Cd<sub>2</sub>BiTaO<sub>6</sub> (R-3) by DFT-PBE -> B<sub>0</sub> 141 GPa
β-quartz GeO<sub>2</sub> (P6<sub>2</sub>22) by TPSS (remark: doubtful: it includes the strain energy of another functional's geometry) -> energy relative to the Pccn phase 6.20 meV atom⁻¹
MnO<sub>2</sub> (P4<sub>2</sub>nm), +1% uniaxial strain along [110] by DFT-r2SCAN -> mean transverse normal strain -0.152 %
TiSnS<sub>4</sub> (I-4m2) by DFT-PBE -> volume 24.5 Å3/atom
ScGaSe2Te (R3m) by DFT (LDA) -> formation energy -0.87 eV per atom
anatase HfO<sub>2</sub> (I4<sub>1</sub>/amd) by HSE06@PBE -> calculated electronic band gap 6.31 eV [measured: HfO2 (P21/c): band gap = 5.9 eV]
WVS3Se (P3m1) by rVV10 -> volume 19.0 Å3/atom
PtNiO<sub>2</sub> (R-3m) by SCAN (remark: not the ground state) -> N(E) within ~0.2 eV of E<sub>F</sub> 0.400 states/eV per atom, degree of spin polarisation around E<sub>F</sub> 69.70 %, largest single-site spin moment (m<sub>max</sub>) 1.169 μB